First-principles data

Within MGGAC, AlLuB2O6 in R-3 is found to have a calculated smallest direct gap of 6.793 eV.
GeIBr2 in C2/m was studied in PBEsol+D3(BJ), where its calculated smallest direct gap equals 2.365 eV.
BiLiBa in P63/mmc was studied in sX-LDA, where its calculated smallest direct gap equals 0.770 eV.
Ga2Bi2Te3S3 in Pm was studied in r²SCAN+rVV10, where its calculated smallest direct gap equals 0.474 eV.
PtSnZrS6 in P3m1 (-0.5% biaxial strain parallel to (0001)) was studied in revTPSS, where its calculated smallest direct gap equals 1.373 eV.
Within HSE, SrPb5Te6 in C2/m is found to have a calculated smallest direct gap of 1.570 eV and a hole mass (harmonic mean over directions) of 0.219 m_e.
Within MS1, C4H5NO3 in P212121 (at 4 GPa) is found to have a calculated smallest direct gap of 4.634 eV.
In experiments on Mn4Si7 (P-4c2), the smallest direct gap is 0.9 eV (film, optical absorption). Within HSE, higher manganese silicide Mn4Si7 (+1.6% [001] uniaxial strain, lateral dimensions fixed) is found to have a calculated smallest direct gap of 1.429 eV.
Within SCAN, Sn2Hf2S5Se3 in Pm is found to have a calculated smallest direct gap of 0.757 eV.
F in I4/m was studied in DSH, where its calculated smallest direct gap equals 13.61 eV.
Within GGA-PBEsol, Al2MgO4 in R3m (uniaxial strain ε = -2.4% along [11-20]) is found to have a calculated smallest direct gap of 4.648 eV.
InHgTeI in P3m1 (+0.8% biaxial strain parallel to (0001)) was studied in r²SCAN+D3(BJ), where its calculated smallest direct gap equals 1.002 eV.
Within r²SCAN+SOC, Al2InP2Sb in Imm2 is found to have a calculated smallest direct gap of 0.916 eV.
Hg3PbTe4 in R3m was studied in HSE, where its calculated smallest direct gap equals 0.621 eV.
Within BEEF-vdW, SnTiTe4 in Cmc21 (in the HfSnTe4 lattice) (remark: doubtful: the gap is so narrow that the bands may be crossed or inverted) is found to have a calculated smallest direct gap of 0.213 eV.
Ba2YInAg2S2Se4 in C2/m was studied in r²SCAN0, where its calculated smallest direct gap equals 2.316 eV.